formula; space group; case; experimental value; theory; calculated band gap [eV]
Sc₂Ge₂Te₅; P3̄m1; uniaxially strained by +0.5% along [112̄0]; -; rev-vdW-DF2; 0.64
YScGaN₃; P3m1; -1.2% (0001) biaxial strain; -; DFT (PBE); 0.77
AgCu; P4/mmm; uniaxially strained by -1.5% along [001]; -; r2SCAN meta-GGA; 0.00
GaAlS₃; Cm; -; -; DFT (PBEsol); 1.26
AuAlS₂; P4/mmm; +1% (010) biaxial strain; -; r2SCAN+rVV10; 0.00
ZrPtS4; -; sheet, +1% uniaxial strain in its plane, at right angles to a shortest lattice vector; -; HSE06@PBE; 1.53
Sc₂InGaO₆; P6̄m2; -; -; GW (G0W0@PBEsol); 3.87
MgZn3O4; Pmm2; -3% biaxial strain in the (001) plane; MgZn3O4 (alloy, P63mc): band gap = 3.83 eV (film, optical absorption); DFT-LDA; 1.14
Pt₂Pd₂GeV; Pmmm; -; -; DFT-LDA; 0.00
Au2GaAl3; Pmmm; at 9 GPa; -; PW91; 0.00
HfW₂S₃Se₃; -; 2D sheet; -; DFT-LDA; 0.28
Cu₂ScGaO₄; P3̄m1; -; -; GW (G0W0@PBE); 2.00
CuAu-ordered GaP₀.₅As₀.₅; -; +1% (100) biaxial strain; unstrained GaP0.5As0.5 (alloy, F-43m): band gap = 2.0 eV (300 K); HSE06@PBE; 1.38
BaSrHfSnO6; F-43m; -; -; HSEsol; 5.70
CaZrCd₄Sb₄; P2/m; -1.5% (001) biaxial strain; -; DFT (PBE); 0.00
BaSnO2; P4mm; -; -; HSE06@PBE; 1.37